Zn6Sb3As (R-3m); PET-MAD-S 1.6 (machine-learned potential) (remark: without LO-TO splitting); highest optical phonon frequency at Γ: 190 cm⁻¹
TiMgO3 (I4/mcm); MACE-MPA-0 (machine-learned potential) (remark: without LO-TO splitting); highest optical phonon frequency at Γ: 883 cm⁻¹ [observed: TiMgO3 (R-3): highest zone-centre phonon 714 cm⁻¹ (powder, 293 K, Raman spectroscopy)]
MnCl2 (P-3m1); DFT (LDA) (remark: not the ground state; without LO-TO splitting); highest optical phonon frequency at Γ: 265 cm⁻¹ [observed: MnCl2 (R-3m): highest zone-centre phonon 234.5 cm⁻¹ (298 K, A1g mode, Raman)]
V2CN (P4/mmm), under biaxial strain of -2.4% in the (110) plane, other dimensions fixed; GFN1-xTB (tight binding) (remark: without LO-TO splitting); highest optical phonon frequency at Γ: 567 cm⁻¹
Li2ClBr (P3m1); SevenNet-l3i5 (machine-learned potential) (remark: without LO-TO splitting); highest optical phonon frequency at Γ: 369 cm⁻¹
Al3As2Sb (P3m1); SevenNet-l3i5 (machine-learned potential) (remark: without LO-TO splitting); highest optical phonon frequency at Γ: 348 cm⁻¹
Ga6N5P (Cm); MACE-MPA-0 (machine-learned potential) (remark: without LO-TO splitting); highest optical phonon frequency at Γ: 552 cm⁻¹
Hf3ZrSi2Ge2 (Pm); SevenNet-l3i5 (machine-learned potential) (remark: without LO-TO splitting); highest optical phonon frequency at Γ: 342 cm⁻¹